Calculated properties

actinium nickel thorium nitride (AcNi₂Th₂N₅) (space group Immm, #71); DFT (PBEsol); formation energy per atom: -1.07 eV per atom
PbSn(BO3)2 (space group R-3); r2SCAN+rVV10; formation energy per atom: -2.19 eV per atom
KBrCl₂ (space group Pnma, #62); r2SCAN+rVV10; formation energy per atom: -1.27 eV per atom
ThCr2Si2-type TbIr₂Si₂; DFT (r2SCAN); formation energy per atom: -1.19 eV per atom
Ti3Cd2C2 (space group R-3m); DFT (r2SCAN); formation energy per atom: -0.70 eV per atom
YPt2Pb (space group P63/mmc); r2SCAN+rVV10; formation energy per atom: -0.85 eV per atom
tantalum sulfide (Ta₂S) (space group P4/nmm, #129); DFT (r2SCAN); formation energy per atom: -0.68 eV per atom
CsCaSb (space group P4/nmm); r2SCAN+rVV10; formation energy per atom: -1.03 eV per atom
Tb2Cu2In (space group P4/mbm); DFT (r2SCAN); formation energy per atom: -0.45 eV per atom
cesium sodium silver hydride (Cs₂NaAgH₄) (space group I4̄, #82); DFT (r2SCAN); formation energy per atom: -0.18 eV per atom
ThN2H2 (space group P21/m); r2SCAN+rVV10; formation energy per atom: -1.09 eV per atom
actinium iridium boride (Ac₃Ir₇B₂) (space group R3̄m, #166); DFT (r2SCAN); formation energy per atom: -0.63 eV per atom
BaNiRuAs2 (space group P4/nmm); r2SCAN+rVV10; formation energy per atom: -0.78 eV per atom
lanthanum nitride (LaN) (space group I4mm, #107); DFT (r2SCAN); formation energy per atom: -1.53 eV per atom; vs expt.: LaN (NaCl type, Fm-3m): formation enthalpy = -72 kcal/mol
double perovskite Cs₂NaLuCl₆; r2SCAN+rVV10; formation energy per atom: -2.52 eV per atom; vs expt.: formation enthalpy = -2390 kJ/mol (ideal cryolite (elpasolite), cubic, single crystal, 298 K, solution calorimetry with thermochemical cycle)
zircon-type ZrSiO₄; DFT (r2SCAN); formation energy per atom: -3.43 eV per atom; vs expt.: formation enthalpy = -2031.5 kJ/mol (zircon, 298 K)
B2 NpAs; DFT (r2SCAN); formation energy per atom: -1.02 eV per atom
calcium gold silicide (CaAuSi) (space group P6̄m2, #187), spin polarisation off; DFT (r2SCAN); formation energy per atom: -0.71 eV per atom
CaAlSiH (space group P3m1, #156); r2SCAN+rVV10; formation energy per atom: -0.48 eV per atom
Ta-Ru-Pt-Sn compound Ta₂RuPtSn₂ (space group P4̄m2, #115); DFT (PBE); formation energy per atom: -0.37 eV per atom
potassium mercury fluoride (KHgF₃) (space group Pnma, #62); DFT (r2SCAN); formation energy per atom: -2.17 eV per atom
rubidium rhodium arsenide (RbRh₂As₂) (space group I4/mmm, #139); r2SCAN+rVV10; formation energy per atom: -0.69 eV per atom
lanthanum aluminum germanide (La₂AlGe) (space group Pmmn, #59); DFT (PBE); formation energy per atom: -0.65 eV per atom
WTc2Si (space group Fm-3m); r2SCAN+rVV10; formation energy per atom: -0.33 eV per atom
potassium platinum arsenide (K₂PtAs₂) (space group Cmcm, #63); DFT (r2SCAN); formation energy per atom: -0.62 eV per atom
Li-Sr-Pt compound LiSr₂Pt (space group Fm3̄m, #225); DFT (r2SCAN); formation energy per atom: -0.41 eV per atom
LuAgTe2 (space group P-421m); r2SCAN+rVV10; formation energy per atom: -1.00 eV per atom
rhodium gallium germanide (Rh₅Ga₄Ge) (space group R3̄m, #166); DFT (r2SCAN); formation energy per atom: -0.62 eV per atom
NbOBr₂ (space group C2, #5); r2SCAN+rVV10; formation energy per atom: -1.78 eV per atom
cesium sodium titanium oxide (CsNa₃TiO₄) (space group Cmcm, #63); DFT (r2SCAN); formation energy per atom: -2.20 eV per atom
Zr-Pd compound Zr₃Pd₄ (space group R3̄, #148); DFT (r2SCAN); formation energy per atom: -0.72 eV per atom
cesium silver beryllium sulfide (CsAgBeS₂) (space group Cmme, #67); DFT (r2SCAN); formation energy per atom: -1.00 eV per atom